Computed values

* IrNi5 (space group P-62m), pressurized to 8 GPa: DFT (PBEsol) relative volume change -2.982 %
* C4H6N2Te2Ge (space group Pmmn): r2SCAN+D3(BJ) volume 16.4 Å³ per atom
* Zr2Ta5 (space group I4/mmm): GAM volume 19.8 Å³ per atom
* Hg5ZnS4Te2 (space group P3m1): GAM (remark: without LO-TO splitting) top zone-centre optical mode 280 1/cm
* CuIn2AsSe2 (space group I-4m2): DFT (r2SCAN) modulus of rigidity (Hill average) 24.60 GPa, aggregate Young's modulus Y (VRH) 64.87 GPa, C11 101.4 GPa, C12 30.03 GPa, C13 49.10 GPa, C33 77.53 GPa
* Cs2FeSe2O6 (space group R-3m): hybrid DFT (HSE06) largest on-site spin moment 3.700 μ_B
* C6H10Cl4N4Ni (space group P-1): HSE06+D3 theoretical minimum direct band gap 3.780 eV
* TaMo4Se10 (space group P1), pressurized to 1.5 GPa: HSE06+D3(BJ) theoretical Eg 0.00 eV
* BaMgS2 (space group Pmmn): DFT (PBEsol) formation energy -1.80 eV per atom
* C4H10N2O4 (space group P212121), pressurized to 8 GPa: r2SCAN+D3(BJ) lowest optical-branch frequency at the BZ center (negative for an imaginary mode) 51.37 1/cm
* lead iron tantalate (space group Pmm2), -1% uniaxial deformation along [001]: HSE12s (remark: not the ground state) largest on-site spin moment 4.333 μ_B [lab value: unstrained Pb2FeTaO6 (alloy, R3m): ordered moment 3.08 μB (for Fe, 10 K, neutron powder diffraction)]
* InSb (space group Pmna), -3% uniaxial strain along [001]: DFT-LDA near-Fermi-level density of states (DOS, window half-width ≈ 0.4 eV) 0.511 states/eV per atom